r²SCAN gives double perovskite NaLa<sub>2</sub>OsO<sub>6</sub> (at a temperature of 600 K) a lattice thermal conductivity of 1.8 W/(m K), an isotopically pure lattice thermal conductivity of 1.8 W/(m K), a lattice thermal conductivity in 100 nm grains of 1.5 W/(m K), a lattice thermal diffusivity of 0.61 mm²/s, an isochoric heat capacity of 2.90 MJ/(m³ K) and a heat capacity weighted anharmonic linewidth percent of frequency of 6.3.
r²SCAN gives Ca<sub>2</sub>PF (Pmmn) (at a temperature of 300 K) a lattice thermal conductivity (a) of 6.6 W/(m K), a lattice thermal conductivity (b) of 8.1 W/(m K) and a lattice thermal conductivity (c) of 5.3 W/(m K).
r²SCAN gives PdGaCrO6 (P42nm) (at 600 K) a lattice thermal conductivity (a) of 7.1 W/(m K), a lattice thermal conductivity (b) of 7.1 W/(m K) and a lattice thermal conductivity (c) of 9.3 W/(m K).
r²SCAN gives YIn(PO4)2 (I-4m2) (at 300 K) a lattice thermal conductivity (a) of 6.5 W/(m K), a lattice thermal conductivity (b) of 6.5 W/(m K) and a lattice thermal conductivity (c) of 8.5 W/(m K).
r²SCAN gives hexagonal AlZnCe<sub>3</sub>S<sub>7</sub> (P6<sub>3</sub>, No. 173) (calculated at 600 K) a lattice thermal conductivity (a) of 0.83 W/(m K), a lattice thermal conductivity (b) of 0.83 W/(m K) and a lattice thermal conductivity (c) of 1.1 W/(m K).
r2SCAN+U predicts that Mn<sub>2</sub>(SO<sub>4</sub>)(OH)<sub>2</sub> (C2/c) (at a temperature of 300 K) has a lattice thermal conductivity (a) of 2.0 W/(m K), a lattice thermal conductivity (b) of 2.3 W/(m K) and a lattice thermal conductivity (c) of 2.1 W/(m K).
r²SCAN gives calcium tungsten oxide (CaWO<sub>4</sub>) (P2/c) (at a temperature of 600 K) a lattice thermal conductivity (a) of 1.9 W/(m K), a lattice thermal conductivity (b) of 1.2 W/(m K) and a lattice thermal conductivity (c) of 2.4 W/(m K).
r²SCAN gives GaAlO2 (R-3m) (at 300 K) (remark: These force constants put the top of the spectrum at 736 cm⁻¹, where frozen waves give 822, so the fit is doubtful) a lattice thermal conductivity (a) of 46 W/(m K), a lattice thermal conductivity (b) of 46 W/(m K) and a lattice thermal conductivity (c) of 22 W/(m K).
r²SCAN gives zircon-type scandium orthoarsenate (at a temperature of 300 K) a lattice thermal conductivity of 9.8 W/(m K), an isotopically pure lattice thermal conductivity of 9.8 W/(m K), a lattice thermal conductivity in 100 nm grains of 7.2 W/(m K), a lattice thermal diffusivity of 3.8 mm²/s, an isochoric heat capacity of 2.59 MJ/(m³ K) and a heat capacity weighted anharmonic linewidth percent of frequency of 1.7.
r2SCAN+U gives ZnCoCr<sub>4</sub>O<sub>8</sub> (F-43m) (at a temperature of 300 K) a lattice thermal conductivity of 47 W/(m K), an isotopically pure lattice thermal conductivity of 48 W/(m K), a lattice thermal conductivity in 100 nm grains of 17 W/(m K), a lattice thermal diffusivity of 16 mm²/s, an isochoric heat capacity of 2.90 MJ/(m³ K) and a heat capacity weighted anharmonic linewidth percent of frequency of 0.48.
r2SCAN+rVV10 predicts that CaY<sub>2</sub>Se<sub>4</sub> (Imma) (at a temperature of 600 K) has a lattice thermal conductivity (a) of 2.8 W/(m K), a lattice thermal conductivity (b) of 2.0 W/(m K) and a lattice thermal conductivity (c) of 2.2 W/(m K).
r²SCAN predicts that Sr<sub>2</sub>NbN<sub>3</sub> (C2/c) (at a temperature of 300 K) has a lattice thermal conductivity of 2.2 W/(m K), an isotopically pure lattice thermal conductivity of 2.2 W/(m K), a lattice thermal conductivity in 100 nm grains of 1.8 W/(m K), a lattice thermal diffusivity of 1.2 mm²/s, an isochoric heat capacity of 1.90 MJ/(m³ K) and a heat capacity weighted anharmonic linewidth percent of frequency of 2.7.
r²SCAN predicts that K<sub>3</sub>VO(CO<sub>3</sub>)(O<sub>2</sub>)<sub>2</sub> (Cm) (at a temperature of 300 K) has a lattice thermal conductivity (a) of 0.77 W/(m K), a lattice thermal conductivity (b) of 0.95 W/(m K) and a lattice thermal conductivity (c) of 0.97 W/(m K).
r²SCAN gives colusite Cu<sub>13</sub>Ge<sub>3</sub>WS<sub>16</sub> (at a temperature of 300 K) (remark: metallic, and in good metals electrons carry most of the heat; the lattice part leaves out scattering by electrons, so may be too high) a lattice thermal conductivity of 3.8 W/(m K), an isotopically pure lattice thermal conductivity of 3.8 W/(m K), a lattice thermal conductivity in 100 nm grains of 1.9 W/(m K), a lattice thermal diffusivity of 1.8 mm²/s, an isochoric heat capacity of 2.10 MJ/(m³ K) and a heat capacity weighted anharmonic linewidth percent of frequency of 6.0.
r²SCAN predicts that monoclinic gallia (at a temperature of 600 K) has a lattice thermal conductivity of 8.0 W/(m K), an isotopically pure lattice thermal conductivity of 8.1 W/(m K), a lattice thermal conductivity in 100 nm grains of 5.7 W/(m K), a lattice thermal diffusivity of 2.2 mm²/s, an isochoric heat capacity of 3.61 MJ/(m³ K) and a heat capacity weighted anharmonic linewidth percent of frequency of 3.0.
r2SCAN+U predicts that CaLaCrTiO6 (Pc) (at 300 K) has a lattice thermal conductivity (a) of 5.0 W/(m K), a lattice thermal conductivity (b) of 4.9 W/(m K) and a lattice thermal conductivity (c) of 5.0 W/(m K).
r²SCAN predicts that BeGeN<sub>2</sub> (Pna2<sub>1</sub>) (at a temperature of 600 K) has a lattice thermal conductivity (a) of 24 W/(m K), a lattice thermal conductivity (b) of 25 W/(m K) and a lattice thermal conductivity (c) of 24 W/(m K).
r2SCAN+rVV10 gives PdSiSe<sub>3</sub> (C2/m) (at a temperature of 600 K) a lattice thermal conductivity (a) of 0.50 W/(m K), a lattice thermal conductivity (b) of 11 W/(m K) and a lattice thermal conductivity (c) of 0.62 W/(m K).
r²SCAN gives α-iron tetraphosphide (P2<sub>1</sub>/c) (at a temperature of 600 K) a lattice thermal conductivity of 16 W/(m K), an isotopically pure lattice thermal conductivity of 16 W/(m K), a lattice thermal conductivity in 100 nm grains of 10 W/(m K), a lattice thermal diffusivity of 5.8 mm²/s, an isochoric heat capacity of 2.71 MJ/(m³ K) and a heat capacity weighted anharmonic linewidth percent of frequency of 0.53.
r2SCAN+rVV10 predicts that 4H-tin(IV) sulfide (at a temperature of 600 K) has a lattice thermal conductivity of 5.3 W/(m K), an isotopically pure lattice thermal conductivity of 5.3 W/(m K), a lattice thermal conductivity in 100 nm grains of 3.8 W/(m K), a lattice thermal diffusivity of 3.0 mm²/s, an isochoric heat capacity of 1.75 MJ/(m³ K) and a heat capacity weighted anharmonic linewidth percent of frequency of 4.0.
r2SCAN+U gives NiSn(BO3)2 (R-3) (at 300 K) a lattice thermal conductivity of 17 W/(m K), an isotopically pure lattice thermal conductivity of 18 W/(m K), a lattice thermal conductivity in 100 nm grains of 9.5 W/(m K), a lattice thermal diffusivity of 6.3 mm²/s, an isochoric heat capacity of 2.70 MJ/(m³ K) and a heat capacity weighted anharmonic linewidth percent of frequency of 0.86.
r²SCAN predicts that NaNdO2 (I41/amd) (at 300 K) has a lattice thermal conductivity of 5.8 W/(m K), an isotopically pure lattice thermal conductivity of 5.8 W/(m K), a lattice thermal conductivity in 100 nm grains of 3.6 W/(m K), a lattice thermal diffusivity of 2.5 mm²/s, an isochoric heat capacity of 2.32 MJ/(m³ K) and a heat capacity weighted anharmonic linewidth percent of frequency of 3.0.
r²SCAN predicts that Mg<sub>2</sub>PSe (R3m) (at a temperature of 300 K) has a lattice thermal conductivity of 2.4 W/(m K), an isotopically pure lattice thermal conductivity of 2.5 W/(m K), a lattice thermal conductivity in 100 nm grains of 2.1 W/(m K), a lattice thermal diffusivity of 1.3 mm²/s, an isochoric heat capacity of 1.93 MJ/(m³ K) and a heat capacity weighted anharmonic linewidth percent of frequency of 4.0.
r²SCAN predicts that NaGdMgWO6 (P21) (at 300 K) has a lattice thermal conductivity (a) of 4.1 W/(m K), a lattice thermal conductivity (b) of 4.2 W/(m K) and a lattice thermal conductivity (c) of 3.6 W/(m K).
r²SCAN gives HfTi<sub>2</sub>Ni<sub>3</sub>PdAs<sub>4</sub> (Pm) (at a temperature of 300 K) (remark: metallic, and in good metals electrons carry most of the heat; the lattice part leaves out scattering by electrons, so may be too high) a lattice thermal conductivity of 4.5 W/(m K), an isotopically pure lattice thermal conductivity of 4.5 W/(m K), a lattice thermal conductivity in 100 nm grains of 2.7 W/(m K), a lattice thermal diffusivity of 1.8 mm²/s, an isochoric heat capacity of 2.48 MJ/(m³ K) and a heat capacity weighted anharmonic linewidth percent of frequency of 1.2.
In experiments on MgO (Fm-3m), the thermal conductivity is 60 W/(m K) (295 K). In experiments on MgO (cubic, Fm-3m), the thermal conductivity is 37.7 W/(m K) (311 K). r²SCAN predicts that magnesia (MgO) (P6<sub>3</sub>mc) (at a temperature of 300 K) has a lattice thermal conductivity (a) of 91 W/(m K), a lattice thermal conductivity (b) of 91 W/(m K) and a lattice thermal conductivity (c) of 75 W/(m K).
r²SCAN gives spinel trizirconium tetranitride (at a temperature of 600 K) a lattice thermal conductivity of 4.5 W/(m K), an isotopically pure lattice thermal conductivity of 4.5 W/(m K), a lattice thermal conductivity in 100 nm grains of 3.3 W/(m K), a lattice thermal diffusivity of 1.6 mm²/s, an isochoric heat capacity of 2.82 MJ/(m³ K) and a heat capacity weighted anharmonic linewidth percent of frequency of 6.8.
r²SCAN gives HoAsSe (Pnma) (at a temperature of 300 K) (remark: metallic, and in good metals electrons carry most of the heat; the lattice part leaves out scattering by electrons, so may be too high) a lattice thermal conductivity of 5.8 W/(m K), an isotopically pure lattice thermal conductivity of 5.9 W/(m K), a lattice thermal conductivity in 100 nm grains of 4.5 W/(m K), a lattice thermal diffusivity of 3.2 mm²/s, an isochoric heat capacity of 1.81 MJ/(m³ K) and a heat capacity weighted anharmonic linewidth percent of frequency of 0.75.
r²SCAN gives AuGaCr4S8 (F-43m) (at 600 K) a lattice thermal conductivity of 2.1 W/(m K), an isotopically pure lattice thermal conductivity of 2.1 W/(m K), a lattice thermal conductivity in 100 nm grains of 1.6 W/(m K), a lattice thermal diffusivity of 0.96 mm²/s, an isochoric heat capacity of 2.20 MJ/(m³ K) and a heat capacity weighted anharmonic linewidth percent of frequency of 2.8.
r²SCAN gives MgB12C2 (Imma) (at 300 K) a lattice thermal conductivity (a) of 45 W/(m K), a lattice thermal conductivity (b) of 25 W/(m K) and a lattice thermal conductivity (c) of 47 W/(m K).
r²SCAN gives Ca<sub>2</sub>TiO<sub>4</sub> (Fddd) (at a temperature of 600 K) a lattice thermal conductivity (a) of 2.2 W/(m K), a lattice thermal conductivity (b) of 3.1 W/(m K) and a lattice thermal conductivity (c) of 3.3 W/(m K).
r²SCAN gives ZrSi2-type hafnium disilicide (at a temperature of 600 K) (remark: metallic, and in good metals electrons carry most of the heat; by r2SCAN, their part is 44 W/(m K) at 300 K; the lattice part leaves out scattering by electrons, so may be too high) a lattice thermal conductivity of 9.8 W/(m K), an isotopically pure lattice thermal conductivity of 9.9 W/(m K), a lattice thermal conductivity in 100 nm grains of 6.6 W/(m K), a lattice thermal diffusivity of 3.9 mm²/s, an isochoric heat capacity of 2.47 MJ/(m³ K) and a heat capacity weighted anharmonic linewidth percent of frequency of 2.1.